Calculated properties

DFT (LDA) gives PbSnSSe (Pmm2) (shear strain of +3.6% between the [100] and [010] directions) (remark: doubtful) an energy relative to the unstrained cell of 1.652 meV/atom and a shear stress of 0.614 GPa.
PW91 gives SrTiSi2 (Pmc21) (at 8 GPa) a calculated band gap of 0.00 eV.
DFT-PBE gives HfTi2N3 (Immm) (uniaxial [100] strain of +1.2%) a density of states within about 0.2 eV of the Fermi level of 0.420 states/eV per atom, an energy relative to the unstrained cell of 1.773 meV/atom and a uniaxial stress, positive in tension of 4.777 GPa.
CHGNet 0.3.0 (machine-learned potential) gives La2YLuO6 (P3m1) a volume of 14.9 Å³/atom.
DFT-PBEsol predicts that ordered Sn0.25Si0.75O2 (P3) has a density of 2.600 g/cm³, a mean distance to the nearest neighbour of 1.643 Å, a lattice constant a of 5.201 Å, a lattice constant c of 9.026 Å and a mean distance from the Sn site to its 4 nearest neighbours of 1.929 Å.
DFT-PBEsol gives grattarolaite (Fe3PO7) (R3m) (-2.25% isotropic strain within the (0001) plane) (remark: not the ground state) a volume of 11.5 Å³/atom. Experiment gives unstrained Fe3PO7 (R3m) a volume of 11.54 Å³/atom (diffraction).
HSE06@PBE gives rutile hafnia a calculated smallest direct gap of 5.838 eV. Experimentally, HfO2 (monoclinic, P21/c) has a smallest direct gap of 5.61 eV (powder, 300 K, diffuse reflectance).
DFT-PBE predicts that AgTlSe (Pnma) has a formation energy of -0.24 eV/atom. Experimentally, it has a formation enthalpy of -74.3 kJ/mol (298 K, EMF).
SevenNet-l3i5 (machine-learned potential) gives ordered CdS0.8Se0.2 (C2/m) a bulk modulus of 68 GPa.
revPBE predicts that hcp tantalum metal (P63/mmc) (remark: doubtful: it includes the strain energy of another functional's geometry) has an energy relative to the P42/mnm structure of 279.1 meV/atom.
SevenNet-0 (machine-learned potential) predicts that Re2FeB2 (P4/mbm) (remark: doubtful: it relaxed to a cell whose proportions differ from the given one's by over 8%; without LO-TO splitting) has a highest zone-center phonon frequency of 693 cm-1.
optB88-vdW gives WNbS2Se2 (P3m1) (+1.5% isotropic strain within the (0001) plane) a density of states within about 0.2 eV of the Fermi level of 0.491 states/eV per atom.
CHGNet 0.3.0 (machine-learned potential) predicts that HfTi2TaO8 (Cmmm) has a shear modulus (Hill average) of 62.81 GPa, a Young's modulus (Hill average) of 168.8 GPa, a Poisson's ratio (Hill average) of 0.344, a longitudinal speed of sound in a polycrystal of 6.157 km/s, a transverse speed of sound in a polycrystal of 3.006 km/s and an elastic Debye temperature of 444.0 K.
PET-OMAD-S (machine-learned potential) gives Mg14SiBi (Amm2) (+1.5% isotropic strain within the (001) plane) an energy relative to the unstrained cell of 2.135 meV/atom and a mean in-plane stress, positive in tension of 0.995 GPa.
EAM (force field) gives NiMo (Pm-3m) (remark: doubtful: the cell is unstable against strain in DFT) a longitudinal speed of sound in a polycrystal of 5.645 km/s, a transverse speed of sound in a polycrystal of 2.999 km/s and an elastic Debye temperature of 416.4 K.
SevenNet-l3i5 (machine-learned potential) gives KLaNbRuO6 (F-43m) (uniaxial [111] strain of +1.5%) a volume of 13.1 Å³/atom.